1. Pb₂LiCuS₂F₂ (space group #115), -3.6% biaxial strain in the (001) plane, other dimensions held: TASK calculated smallest direct gap 2.445 eV
2. CdIn₂SnAs₃P (space group #9): DFT-r2SCAN volume 27.7 Å³/atom
3. WMo₂Ni₂ (space group #107): PET-OMat-S (machine-learned potential) (remark: without LO-TO splitting) highest zone-center phonon 244 cm-1
4. BF₂ (space group #14): rev-vdW-DF2 volume 13.0 Å³/atom [experiment: volume = 14.07 Å³/atom (diffraction)]
5. Sc₄Li₃Zn (space group #123): DFT-PBEsol bulk modulus 44 GPa
6. Ba₂SrAu₃In₉ (space group #42): DFT-PBEsol formation energy -0.50 eV/atom
7. W₃Mo₂ (space group #69), +0.75% uniaxial strain along [001]: EAM (force field) volume 15.9 Å³/atom
8. Y3Co2In4 (space group P-6): DFT-r2SCAN density of states within about 0.2 eV of the Fermi level 0.775 states/eV per atom
9. Pt2Sn (space group P63/mmc): RPA@r2SCAN formation energy -0.41 eV/atom
10. Ru₆CuRhAl₁₆ (space group #12), +3% biaxial strain in the (001) plane, other dimensions held: BEEF-vdW density of states within about 0.4 eV of the Fermi level 0.288 states/eV per atom
11. Ru₄Cu₃Ag₂ (space group #44): DFT-PBEsol density 11.14 g/cm³, mean distance to the nearest neighbour 2.579 Å, lattice constant a 3.831 Å, lattice constant b 8.017 Å, lattice constant c 7.872 Å, mean distance from the Ru site to its 12 nearest neighbours 2.671 Å
12. ZrS2O8 (space group C2/m): r2SCAN+rVV10 volume 12.5 Å³/atom [experiment: ZrS2O8 (Pnma): volume = 11.60 Å³/atom (diffraction)]
13. MnFePt₂Ni₄ (space group #25), -0.8% biaxial strain in the (001) plane: BEEF-vdW magnetic moment 1.23 μB/atom
14. Rb₃TaTe₄ (space group #217): DFT-HSE06 calculated band gap 2.08 eV
15. Au₂Ag₆Bi (space group #71), at 6 GPa: AM05 (remark: doubtful: the k-mesh, or the interpolation on it, may be too coarse) density of states within about 0.2 eV of the Fermi level 0.243 states/eV per atom
16. Ba₃CoC₄ (space group #12): DFT-r2SCAN formation energy -0.12 eV/atom
17. NaCaLuH₆ (space group #174), +1.6% biaxial strain in the (11-20) plane: optB86b-vdW volume 10.9 Å³/atom
18. Al₂Se₃ (space group #33): GW (G0W0@r2SCAN) calculated band gap 2.08 eV [experiment: Al2Se3 (wurtzite, P63mc): band gap = 3.1 eV (298 K)]
19. CrVO4 (space group C2/m): DFT-HSE06 (remark: doubtful: it includes the strain energy of another functional's geometry) formation energy -2.34 eV/atom
20. RbLaAs (space group Imm2), on the lattice of KLaAs: DFT (LDA) density of states within about 0.2 eV of the Fermi level 0.674 states/eV per atom
21. Nb7Ni (space group R-3m): DFT-HSE06 density of states within about 0.4 eV of the Fermi level 0.736 states/eV per atom
22. Pb₂GeMgTe₄ (space group #65), at 6 GPa: TPSS calculated band gap 0.00 eV
23. Fe₄IrNiGe₂ (space group #115): MACE-MPA-0 (machine-learned potential) (remark: doubtful: it relaxed to a cell whose proportions differ from the given one's by over 8%) shear modulus (Hill average) 52.91 GPa, Young's modulus (Hill average) 145.0 GPa, elastic constant C11 288.6 GPa, elastic constant C12 97.36 GPa, elastic constant C13 171.8 GPa, elastic constant C33 219.4 GPa
24. Hf2IrPtCu2Al2 (space group P-4m2): optB88-vdW calculated band gap 0.00 eV
25. UGeSe (space group I4/mmm): DFT-PBEsol volume 20.4 Å³/atom [experiment: volume = 21.87 Å³/atom (diffraction)]
26. Cs2NaP (space group P63/mmc), on the lattice of Rb2NaP: SevenNet-0 (machine-learned potential) elastic constant C44 11.66 GPa, Poisson's ratio (Hill average) 0.366, longitudinal speed of sound in a polycrystal 2.798 km/s, transverse speed of sound in a polycrystal 1.288 km/s, elastic Debye temperature 132.2 K
27. WMo₂TiSe₈ (space group #156), +3.6% uniaxial strain along [11-20]: r2SCAN+D3(BJ) lattice constant a 3.345 Å, lattice constant c 25.73 Å, density 6.875 g/cm³, mean distance to the nearest neighbour 2.524 Å, shortest distance from Mo to its first shell of neighbours 2.521 Å, longest distance from Mo to its first shell of neighbours 2.555 Å
28. Cs₃RbIr₂Cl₂Br₁₀ (space group #25), at 2 GPa: DFT (LDA) (remark: doubtful: the smearing may have much effect on the result) magnetic moment 0.00 μB/atom
29. SrY4Te5 (space group R-3m): PET-OMat-S (machine-learned potential) volume 30.8 Å³/atom
30. NiCu4 (space group P42/m): vdW-DF3-opt1 density of states within about 0.4 eV of the Fermi level 0.495 states/eV per atom
31. C₁₀H₁₀AuN₂Te₈ (space group #2): rVV10 shear modulus (Hill average) 5.48 GPa, Young's modulus (Hill average) 14.43 GPa, Poisson's ratio (Hill average) 0.317
32. Sc3TeS2 (space group P-3m1), at 3 GPa: rev-vdW-DF2 calculated band gap 0.00 eV